crystal & space group & theory & average volume per atom [Å³ per atom] & experiment \\
\hline
orthorhombic Nb$_{2}$TbN$_{4}$ & No. 63 & r2SCAN & 12 & - \\
κ-Mo$_{4}$Hf$_{9}$S & - & r2SCAN & 20 & - \\
Ba3ZnB5O10(PO4) & Pmn2_1 & r2SCAN+rVV10 & 12 & - \\
tetragonal perovskite TiSnO3 & P4mm & r2SCAN & 13 & - \\
orthorhombic Al$_{7}$MgBa$_{2}$ & No. 21 & r2SCAN+rVV10 & 24 & - \\
Mo24AuSi7 & Im-3 & r2SCAN & 15 & - \\
tau-boride Ni$_{21}$Zr$_{2}$B$_{6}$ & - & r2SCAN & 10 & volume 10.35 Å³/atom (diffraction) \\
rhombohedral CdHgSeS & No. 160 & r2SCAN+rVV10 & 27 & - \\
monoclinic Ta$_{2}$TiSe$_{4}$ & No. 12 & r2SCAN & 20 & - \\
tetragonal SnGa$_{8}$ & No. 139 & PBEsol & 19 & - \\
Mg15CrSi8O32 & C2/m & r2SCAN0 & 9 & - \\
rhombohedral HfSc$_{16}$Bi$_{15}$S$_{48}$ & No. 146 & r2SCAN & 24 & - \\